Simulation summary

We ran PBEsol+DMFT at 600 K, paramagnetic on FeThN$_{2}$ (P4/mmm, no. 123) and found that its instantaneous local moment from dynamical mean-field theory is 2.62 Bohr magnetons, its long-lived local magnetic moment (DMFT) is 2.19 Bohr magnetons and its PM-state E$_{gap}$ (DMFT) is 0.0 eV.
We ran r2SCAN+U on Sr$_{5}$Ti$_{5}$O$_{13}$ (P-1, no. 2) and found that its magnetization M is 0.00 μB/atom.
We ran DFT-r2SCAN on Cd$_{5}$Mn$_{2}$Fe$_{8}$Ga$_{6}$S$_{28}$ (I-42m, no. 121) and found that its ρ$_{calc}$ is 3.75 g cm⁻³, its formation energy with respect to competing phases is 41 meV per atom and its E$_{coh}$ per atom is 3.74 eV atom⁻¹.
When AgSbTe$_{3}$ (R-3m, no. 166) is calculated with r2SCAN+rVV10, the magnetization M is 0.00 μB/atom.
When MnCoRhSi(331) surface (F-43m, no. 216) is calculated with DFT-r2SCAN, the surface energy per unit area is 2.22 J/m².
In experiments on SnSe (orthorhombic (GeS-type, Pnma)), the ionisation energy is 4.92 eV ((100) face, XPS secondary cut-off). When rock-salt stannous selenide(100) surface (Fm-3m, no. 225) is calculated with r2SCAN+rVV10, the E$_{vac}$ − E$_{VBM}$ is 4.02 eV.
When NaGaH4 (Cmcm) is calculated with r2SCANh, the mean reaction energy for full H$_{2}$ release is 0.33 eV per molecule and the theoretical weight loss on complete H$_{2}$ release is 4.17 %.
We ran DFT-HSE06 on In2AlTe3 (C2/m) and found that its calculated band gap E$_{g}$ is 1.47 eV.